Calculated properties

r2SCAN gives Ge₃Si (No. 115) a volume of 22.1 Å³/atom.

PBE predicts that wurtzite CdTe has a volume of 36.3 Å³/atom. In experiments on CdTe (F-43m), the volume is 34.01 Å³/atom (diffraction).

rev-vdW-DF2 predicts that BaLaC₁₂ (No. 123) has a volume of 14.9 Å³/atom.

SevenNet-0 (machine-learned potential) gives Sr₂HfTiO₆ (No. 99) a volume of 13.3 Å³/atom.

optB88-vdW gives Cs2NaInCl6 (Fm-3m) (+0.8% biaxial strain in the (001) plane) a volume of 29.8 Å³/atom.

MACE-MPA-0 (machine-learned potential) predicts that Sc₄In₃GaN₈ (No. 6) has a volume of 11.9 Å³/atom.

Stillinger-Weber (force field) gives Cd₃HgZn₂Te₆ (No. 156) a volume of 31.9 Å³/atom.

PBEsol predicts that Ca₂TiNiO₆ (No. 123) has a volume of 10.6 Å³/atom.

SevenNet-l3i5 (machine-learned potential) gives hcp Li (No. 194) (biaxially strained by +1.2% in the (11-20) plane) a volume of 20.2 Å³/atom. Experimentally, unstrained Li (P63/mmc) has a volume of 21.34 Å³/atom (78 K, diffraction).

MACE-MPA-0 (machine-learned potential) gives Ba₃Ca₂Bi₃ (No. 115) a volume of 41.8 Å³/atom.

SevenNet-0 (machine-learned potential) predicts that SnSi₇C₈ (No. 156) has a volume of 11.2 Å³/atom.

PBEsol predicts that NaCl-type ZrP (at 7.5 GPa) has a volume of 17.1 Å³/atom. Measurements on ZrP (Fm-3m) at ambient pressure find a volume of 18.30 Å³/atom (diffraction).

MACE-MPA-0 (machine-learned potential) gives Hf₄Zr₂C₃N₃ (No. 8) (biaxially strained by +1.2% in the (010) plane) a volume of 12.4 Å³/atom.

rev-vdW-DF2 gives TiReTe₄ (No. 187) (at 1.5 GPa) a volume of 25.4 Å³/atom.

r2SCAN predicts that CrNbO₄ (No. 119) (biaxially strained by +1% in the (001) plane) has a volume of 12.1 Å³/atom.

PET-OMat-S (machine-learned potential) predicts that TaGeSi (No. 43) (+1.5% uniaxial strain parallel to [100]) has a volume of 15.7 Å³/atom.

TPSS gives KIn2CP (P4mm) a volume of 26.0 Å³/atom.

PBEsol gives B32 NaTl a volume of 26.5 Å³/atom. Measurements on it find a volume of 25.97 Å³/atom (diffraction).

PET-OMat-S+D3(BJ) (machine-learned potential) gives BiSbNb₂Cl₁₆ (No. 5) (+3% uniaxial strain parallel to [010]) a volume of 29.2 Å³/atom.

PBE predicts that LaNbO₄ (No. 115) has a volume of 12.8 Å³/atom. Measurements on LaNbO4 (C2/c) find a volume of 13.85 Å³/atom (diffraction).

PET-MAD-S 1.6 (machine-learned potential) gives Sn5Se4Te (C2/m) (at 0.5 GPa) a volume of 28.1 Å³/atom.

LDA predicts that AlB₅N₅P (No. 156) has a volume of 9.7 Å³/atom.

PET-MAD-S 1.6 (machine-learned potential) predicts that SiC (No. 156) (at 3 GPa) has a volume of 10.2 Å³/atom. Experimentally, SiC (R3m) at ambient pressure has a volume of 10.36 Å³/atom (diffraction).

r2SCAN gives B2 KI a volume of 39.6 Å³/atom. Measurements on KI (Fm-3m) find a volume of 43.78 Å³/atom (diffraction).

SevenNet-l3i5 (machine-learned potential) predicts that BiAlO₃ (No. 167) has a volume of 11.0 Å³/atom.

PET-OMAD-S (machine-learned potential) predicts that Sc₄Co₇Ge₆ (No. 229) (-0.8% uniaxial strain parallel to [111]) has a volume of 13.6 Å³/atom.

MACE-MPA-0 (machine-learned potential) predicts that SnSiO₃ (No. 155) has a volume of 11.5 Å³/atom.

PBEsol gives Ca2AlBiO6 (Fm-3m) (at 6 GPa) a volume of 11.6 Å³/atom.

SCAN gives Ca6AuSiN2 (Fm-3m) a volume of 22.0 Å³/atom.

PBE gives SnWO₅ (No. 107) (at 10 GPa) a volume of 17.4 Å³/atom.

MACE-MPA-0 (machine-learned potential) gives AuCuHgI₄ (No. 16) a volume of 37.6 Å³/atom.

PET-OMat-S (machine-learned potential) gives GeSi₃C₃Sn (No. 156) (+1.6% uniaxial strain parallel to [11-20]) a volume of 14.3 Å³/atom.